First-principles data

Within hybrid DFT (HSE06), ordered Ge0.875Si0.125 (#215) is found to have a calculated energy band gap of 0.84 eV.

Within r2SCANh, Li5Sc4NbRh4CdSn5 (#82) is found to have a calculated energy band gap of 0.88 eV.

Ge5Se2 (Cmmm) was studied in r2SCAN+rVV10, where its calculated energy band gap equals 0.00 eV.

Within DFT (r2SCAN), V2GaN MAX phase is found to have a calculated energy band gap of 0.00 eV.

Ag2InIrO4 (#162) was studied in hybrid DFT (HSE06), where its calculated energy band gap equals 1.25 eV.

Within DFT (r2SCAN), ScPtSi (#62) is found to have a calculated energy band gap of 0.00 eV.

Within DFT (r2SCAN), Y2GaRuO6 (#14) is found to have a calculated energy band gap of 0.51 eV.

Within hybrid DFT (HSE06), CsYFeS3 (Cmcm) is found to have a calculated energy band gap of 2.04 eV.

TlLaSe2 (#227) was studied in hybrid DFT (HSE06), where its calculated energy band gap equals 1.97 eV.

Within DFT (r2SCAN), TlYHgTe3 (#63) is found to have a calculated energy band gap of 1.35 eV.

Within DD-r2SCANH with spin-orbit coupling, CaBi2O6 (#162) is found to have a calculated energy band gap of 3.52 eV.

CaNd3Te4 (#65) was studied in DFT (r2SCAN) (remark: 4f levels left out), where its calculated energy band gap equals 0.00 eV.

LiBe2AlSe4 (#82) was studied in evGW0, where its calculated energy band gap equals 4.51 eV.

Within r2SCANh, LuAu2ScSe2S2 (Pmc21) is found to have a calculated energy band gap of 2.41 eV.

TaOCl3 (#176) was studied in hybrid DFT (HSE06), where its calculated energy band gap equals 4.39 eV.

Within hybrid DFT (HSE06), Bi3PTe2Br2 (#160) is found to have a calculated energy band gap of 1.02 eV.

Within hybrid DFT (HSE06), ordered Mg0.5Zn0.5Se (#160) is found to have a calculated energy band gap of 2.67 eV.

Within r2SCAN+U, calcium metaniobate (#147) is found to have a calculated energy band gap of 4.31 eV.

HfBeAs2 (#156) was studied in hybrid DFT (HSE06), where its calculated energy band gap equals 0.00 eV.

GaGe4As (#156) was studied in hybrid DFT (HSE06), where its calculated energy band gap equals 0.90 eV.

Within optB86b-vdW, CsMo3S3 (#176) is found to have a calculated energy band gap of 0.00 eV.

Within hybrid DFT (HSE06), kesterite-type copper zinc germanium sulfide is found to have a calculated energy band gap of 2.00 eV. In the lab, it shows a band gap of 2.11 eV (10 K, optical transmission).

In4S3 (#84) was studied in DFT (r2SCAN), where its calculated energy band gap equals 0.53 eV.

Within hybrid DFT (HSE06), Ag2PdWS4 (#111) is found to have a calculated energy band gap of 1.56 eV.